Simulation summary

DFT-r2SCAN gives CuAg2PS4 [I-4] a volume of 19.9 Å³/atom. PET-OMat-S (machine-learned potential) predicts that Hg8S6SeTe [R3m] has a volume of 28.6 Å³/atom. DFT-r2SCAN gives BiIn2WO8 [Cmmm] a volume of 13.0 Å³/atom. MS1 predicts that Pt2Nb5Ta3 [Amm2] has a volume of 17.1 Å³/atom. DFT-PBEsol predicts that NiHfP [P-6m2] (-2.4% biaxial strain in the (0001) plane) has a volume of 13.8 Å³/atom. MACE-MPA-0 (machine-learned potential) gives GaLi3P2O8 [C2/m] a volume of 9.9 Å³/atom. DFT-PBEsol gives PbSnGeCSi8 [P1] a volume of 20.4 Å³/atom. DFT-PBEsol gives La2PdSi3 [Pmm2] (+1% biaxial strain in the (001) plane) a volume of 21.6 Å³/atom. DFT (LDA) predicts that 1T-VSe2 [P-3m1] (remark: doubtful) has a volume of 18.3 Å³/atom. DFT (LDA) gives BiAlO4 [Cmmm] a volume of 11.0 Å³/atom. optPBE-vdW predicts that NiMn2Cr [P4/mmm] (+1.5% uniaxial strain along [100]) (remark: doubtful) has a volume of 12.1 Å³/atom. DFT-PBEsol gives rhombohedral Al4C3 [R-3m] (-4.5% uniaxial strain along [1-100]) a volume of 11.2 Å³/atom. Measurements on unstrained Al4C3 (R-3m) find a volume of 11.42 Å³/atom (diffraction).